## K2 Na1 P1 (No. 225)
r²SCAN+D3(BJ) results
calculated smallest direct gap: 1.070 eV

## BaNa2Y (P4/mmm), on the lattice of BaCa2Y
r²SCAN+SOC results
density of states within about 0.2 eV of the Fermi level: 1.607 states/eV per atom
mean Fermi velocity: 2.455 10⁵ m/s

## Hf1 N1 (No. 194)
PBEsol results
volume: 11.4 Å³ per atom
experimental value: Hf1 N1 (Fm-3m): volume 11.53 Å³/atom (diffraction)

## CdInGaSe2Te2 (C2), +2.4% uniaxial strain along [001]
PBEsol results
lowest optical phonon at the zone centre (negative if imaginary): 48.16 cm⁻¹

## Br5 Cl1 S1 Tl2 (No. 107)
r2SCAN results
remark: doubtful: the cell and its end members may not have kept one structure
energy of mixing from Tl2SCl6 and Tl2SBr6 in the Fm-3m structure: 2.422 meV/atom

## Mn2 Y1 Zn1 (No. 160)
PBEsol results
lattice constant a: 3.908 Å
lattice constant c: 15.02 Å
density: 6.623 g/cm³
mean distance to the nearest neighbour: 2.488 Å

## KMgCuS2 (P2/c), +4.5% shear strain between [001] and [010]
PBEsol results
energy relative to the unstrained cell: 2.339 meV/atom
shear stress: 0.726 GPa

## As4 Ga1 In4 P1 (No. 160), under biaxial strain of +3% in the (0001) plane
PET-OMat-S (machine-learned potential) results
energy relative to the unstrained cell: 16.37 meV/atom
mean in-plane stress, positive in tension: 2.996 GPa